Computed values

With r²SCAN, we obtain for the (10-11) surface of Sc2BiSe (P63/mmc, #194) a workfunction of 4.07 eV.

With r²SCAN, we obtain for CaPt6B4 (P-3m1) an A({0001})/A_total from the Wulff construction of 3.5 %.

With r²SCAN, we obtain for Be2GeO4 (R-3, #148) a mass density of 3.89 g/cm^3, a signed distance to the hull of all other phases (positive above) of -14 meV per atom and a cohesive energy of 5.76 eV atom⁻¹. Experimentally, Be2GeO4 (R-3) has a density of 3.868 g/cm³ (R-3).

With HSE, we obtain for AgHgVO4 (C2, #5) a calculated bandgap energy of 2.79 eV.

With r²SCAN, we obtain for Pt2Au3 (R-3m) a magnetic moment of 0.00 μB/atom.

Calculations on HfZrGe4 (Amm2) with GGA-PBEsol yield a magnetic moment of 0.00 μB/atom.

With r²SCAN, we obtain for SrSn2O3 (Pnma, #62) an E_f of -1.90 eV atom⁻¹.

With r²SCAN, we obtain for orthorhombic CrVO4 (Cmcm, #63) a volume per atom of 11.4 Å³ per atom. In the lab, it shows a volume of 11.38 Å³/atom (diffraction).

With r2SCAN+rVV10, we obtain for Ba8Ag7SnTe8F8 (F222, #22) a mass density of 6.45 g/cm^3, a signed distance to the hull of all other phases (positive above) of 66 meV per atom and a cohesive energy of 4.33 eV atom⁻¹.

With HSEsol, we obtain for Ba8Bi16O47S (Cm, #8) an E_f of -1.36 eV atom⁻¹.

With r²SCAN, we obtain for BaTa4O11 (P6322, #182) a mass density of 8.00 g/cm^3, a signed distance to the hull of all other phases (positive above) of 12 meV per atom and a cohesive energy of 7.26 eV atom⁻¹.

Calculations on AgCuCdSiSe4 (Pc) with a learned potential, on slabs that it relaxed and DFT didn't yield a Wulff-averaged surface energy from slabs optimized by a machine learning interatomic potential without DFT relaxation of 0.41 J/m2, a fractional contribution of the dominant facet family to the Wulff surface area, using MLFF-relaxed rather than DFT-relaxed slabs of 42 %, an equilibrium crystal shape (ECS) flatness (slabs relaxed by ML potential, not DFT) of 1.543, an elongation of the equilibrium crystal shape from slabs relaxed with a machine-learned potential rather than DFT of 1.44 and an equilibrium morphology sphericity (slabs optimised by ML potential, not by DFT) of 0.85.

With r²SCAN, we obtain for interstitial nitrogen (N_i) in HfZr2N4 (Cmcm, #63) a binding energy E_b of one inserted N atom of -2.10 eV, an effective volume of one added nitrogen atom of 13.6 Å3 and a change in total magnetization of the cell upon insertion of one N atom of 1 μ_B.

With r²SCAN, we obtain for PtZnSn (F-43m) a volume per atom of 19.5 Å³ per atom.

Calculations on AgMg2AlSe4 (Pmn21, #31) with r2SCAN with spin-orbit coupling yield a r²SCAN spin-splitting energy ΔE at the CBM of 0.000 meV, a linear-in-k spin-splitting parameter of the conduction band edge from r²SCAN of 0.01 eV Å, a Rashba contribution to the spin texture at the conduction band edge (r2SCAN) of 0.00 % and a valley splitting energy at the top of the valence band with the r2SCAN meta-GGA of 0.000 meV.

Calculations on the (10-13) surface of SrPb3O4 (P-62c) with r²SCAN (remark: perhaps lowered by a distortion) yield a surface energy γ of 0.42 J/m2.